Within DFT (PBE), F substituting for O in Cu2OSe (space group P-4m2) (25% F) is found to have a unit-cell parameter a of 3.261 angstrom, a c of 5.988 angstrom, an avg. dopant–NN distance (4 neighbors) of 2.122 angstrom and a relative change in volume per atom of 2.269 %.
Within DFT (PBEsol), ordered Sn0.2Ge0.2Si0.6 (space group Cm, #8) is found to have a unit-cell parameter a of 13.33 angstrom, a lattice parameter b of 4.024 angstrom and a c of 9.865 angstrom.
Within DFT-LDA, N replacing Se (4-fold site) in CsAg4Se3 (space group P4/mmm, #123) (1 of 12 replaced) is found to have a unit-cell parameter a of 4.258 angstrom, a c of 10.11 angstrom, an avg. dopant–NN distance (4 neighbors) of 2.112 angstrom and a relative change in volume per atom of -1.288 %.
D023 zirconium trialuminide was studied in r2SCAN meta-GGA, where its enthalpy of formation equals -0.53 eV atom⁻¹. Experimentally, it has a formation enthalpy of -196 kJ/mol (Knudsen effusion).
Within PBE0@PBE, the (11-20) surface plane of potassium bismuth disulfide (space group R-3m, #166) (slab thickness = 12.3 Å) is found to have a conduction band minimum below the vacuum level of 2.03 eV.
VMoC2 (space group R-3m, #166) was studied in DFT (PBEsol), where its average volume per atom equals 9.5 A^3/atom.
HfNiGeSi (space group Pmn21, #31) was studied in DFT-LDA (remark: doubtful: it includes the strain energy of another functional's geometry), where its enthalpy of formation equals -0.51 eV atom⁻¹.
Within HSE06@PBE, the (010) surface plane of ordered Ga0.5Al0.5As (space group Cm, #8) (slab thickness = 4.0 Å) is found to have a calculated energy band gap of 2.37 eV.
A film, in (10-10) orientation, of CaGa2 (around 8 angstroms thick, outermost gallium swapped out for indium) was studied in r2SCAN meta-GGA, where its work function φ equals 4.36 eV.
Within r2SCAN+D3(BJ), a neutral missing Se atom (site 2 of 3) in ordered MoS0.5Se1.5 (space group P-6m2, #187) (36 atoms per supercell, pure elements as reference) is found to have an E_f of 3.02 eV.
PdIrCo6 (space group Pmm2, #25) was studied in SevenNet-l3i5 (machine-learned potential), where its ΔE_mix vs. P-6m2 IrCo3 and P-6m2 PdCo3 equals 23.79 meV/atom.
Within CHGNet 0.3.0 (machine-learned potential), the (001) surface of SnGeO4 (space group I41/a) (10.7 Å film) (remark: doubtful: the cell isn't fully relaxed) is found to have a surface energy σ of 0.25 J/m².
Within HSE06@PBE, the (010) surface plane of In2AlN3 (space group Imm2, #44) (slab thickness = 15.2 Å) is found to have a calculated E_g (direct) of 1.638 eV.
A sheet of AlOCl (space group Pmmn) (1 layer) was studied in DFT-LDA, where its E_vac − E_VBM equals 7.99 eV.
Neutral Te on the Si site in hafnium silicon telluride (space group P4/nmm, #129) (24-atom simulation cell) was studied in r2SCAN+D3(BJ), where its N(E) within ~0.4 eV of E_F equals 0.212 states/eV per atom.
Within PW91, NbRuCoAl (space group P4mm) is found to have a N(E) within ~0.2 eV of E_F of 0.718 states/eV per atom and a mean magnitude of the group velocity on the Fermi surface of 2.913 10⁵ m/s.
Within HSE06 hybrid DFT, the (010) surface plane of Sr3P4 (space group Fdd2, #43) (slab thickness = 8.6 Å) is found to have an E_vac − E_VBM of 3.50 eV.
Within DFT (PBEsol), the (110) surface of tetragonal SiS2 (space group I-42d) (11.7 Å film) is found to have an average nearest-neighbor distance ⟨d_NN⟩ of 2.093 angstrom, a film thickness t from the outermost nuclear positions of 11.28 angstrom and a minimum atomic pair distance r_min of 1.947 angstrom.
Ni2GeSi (space group P21/m) was studied in r2SCAN meta-GGA, where its N(E) within ~0.2 eV of E_F equals 0.273 states/eV per atom.
ordered Cd0.75Zn0.25Te0.25S0.75 (space group R3m, #160) was studied in HSE06@PBE, where its calculated energy band gap equals 1.68 eV.
The (010) surface plane of PtNiSi2 (space group Pmc21, #26) (slab thickness = 5.9 Å) was studied in DFT (PBEsol), where its work function φ equals 4.72 eV.
Within BLYP, Ca2Mg2CdCuS6 (space group P31m, #157) is found to have an enthalpy of formation of -1.30 eV atom⁻¹.
Within DFT (PBEsol), Zn replacing Co in half-Heusler MnCoTe (1 of 8 replaced) is found to have a N(E) within ~0.4 eV of E_F of 0.390 states/eV per atom, an electron spin polarization in an energy window around E_F of 65.30 %, a total magnetic moment per cell of 35 μ_B and a maximum spin magnetic moment on a single atom of 3.630 μ_B.
Within DFT (PBEsol), SrYTiB2O7 (space group R3, #146) (remark: doubtful: the cell and its end members may not have kept one structure) is found to have a ΔE_mix vs. R32 SrTi2B2O7 and R32 SrY2B2O7 of 6.087 meV/atom.